When MgGeN₂ (magnesium germanium nitride) (P3m1) ((0001) in-plane biaxial strain of -0.5%) is calculated with DFT (PBE), the volume is 12.3 Å³/atom.
When fluorite-type silicon(IV) oxide is calculated with DFT (PBE), the volume is 8.1 Å³/atom. In the lab, SiO2 (P3221) shows a volume of 12.55 Å³/atom (diffraction).
We ran SevenNet-l3i5 (machine-learned potential) on ilmenite TiFeO₃ (R-3) and found that its volume is 10.9 Å³/atom. Experiment gives it a volume of 10.53 Å³/atom (diffraction).
When ZrSiO4 (Cmmm) is calculated with PET-OMAD-S (machine-learned potential), the volume is 10.3 Å³/atom. Measurements on ZrSiO4 (I41/amd) find a volume of 10.97 Å³/atom (diffraction).
We ran DFT (PBEsol) on NbMo (Pm-3m) and found that its volume is 16.3 Å³/atom.
We ran DFT (PBEsol) on Ga₂AlAs₃ (P3m1) and found that its volume is 23.0 Å³/atom.
We ran r2SCAN meta-GGA on Pd₂Si (dipalladium silicide) (Fm-3m) ((001) in-plane biaxial strain of +1.5%) and found that its volume is 15.5 Å³/atom. When unstrained Pd2Si (P-62m) is measured, the volume is 13.94 Å³/atom (diffraction).
When MnTiO₃ (manganese metatitanate) (R3c) ((0001) in-plane biaxial strain of -2.25%) is calculated with DFT (PBEsol), the volume is 10.2 Å³/atom. In experiments on unstrained MnTiO3 (R-3), the volume is 10.89 Å³/atom (diffraction).
When KLiTa₂O₆ (R3) is calculated with DFT (PBEsol), the volume is 12.3 Å³/atom.
We ran DFT (PBE) on Li3TlTe3 (Pm-3m) and found that its volume is 31.2 Å³/atom.
We ran DFT (PBE) on SmCo₉NiAu₃ (Fmm2) and found that its volume is 14.3 Å³/atom.
We ran PBE+D3(BJ) on AgIn (P-6m2) and found that its volume is 20.1 Å³/atom.
We ran revTPSS on NaCrO₂ (sodium chromium oxide) (C2/m) and found that its volume is 10.2 Å³/atom.
When MnCo₃Cr₈O₁₆ (P-4m2) is calculated with PBE+U, the volume is 11.0 Å³/atom.
We ran rVV10 on NiTaSe₂Te₂ (P-6m2) and found that its volume is 23.5 Å³/atom.
We ran DFT (PBEsol) on wurtzite carborundum ((0001) in-plane biaxial strain of +0.75%) and found that its volume is 10.5 Å³/atom. Experimentally, unstrained SiC (P63mc) has a volume of 10.34 Å³/atom (diffraction).
We ran DFT (PBE) on MoSiAs (P4/nmm) and found that its volume is 15.6 Å³/atom.
We ran PBE+D3 on cubic lanthanum aluminium oxide and found that its volume is 10.9 Å³/atom. Measurements on it find a volume of 11.11 Å³/atom (diffraction).
When Mo₂N (dimolybdenum nitride) (I4₁/amd) ((001) in-plane biaxial strain of +1.2%) is calculated with DFT (PBEsol), the volume is 11.9 Å³/atom. When unstrained Mo2N (I41/amd) is measured, the volume is 11.76 Å³/atom (diffraction).
When TiHf₂ZrSi₄ (Pmmm) is calculated with PET-OMat-S (machine-learned potential), the volume is 17.2 Å³/atom.
When rutile TiO2 (P42/mnm) is calculated with PET-OMAD-S+D3(BJ) (machine-learned potential), the volume is 10.2 Å³/atom. In experiments on it, the volume is 10.38 Å³/atom (diffraction).
When Ta₂Nb₄C₃N₃ (P3m1) is calculated with vdW-DF, the volume is 11.3 Å³/atom.
When Hf₃WO₈ (P-4m2) is calculated with r2SCAN meta-GGA, the volume is 10.7 Å³/atom.
When Ga₂AlN₃ (P3m1) (pressurized to 9 GPa) is calculated with PET-OMat-S (machine-learned potential), the volume is 10.9 Å³/atom.